Calculated properties

r2SCAN+SOC predicts that a (010)-oriented surface of HfPt3Pd4 (space group Immm) (film thickness 8.0 Å) (remark: doubtful: it includes the strain energy of another functional's geometry) has a surface energy per unit area of 2.04 J/m^2. AFQMC gives cubic cadmium monosulfide (space group F-43m) a cell volume per atom of 24.9 A^3/atom. In the lab, CdS (F-43m) shows a volume of 24.81 Å³/atom (diffraction). rVV10 gives V substituting for Mn in MnTe2 (space group P-3m1) (1 in 9) an energy of substitution of -0.20 eV. rMS-RPBEl gives NiBiO4 (space group I41md) a magnetic moment of 0.17 Bohr magnetons per atom.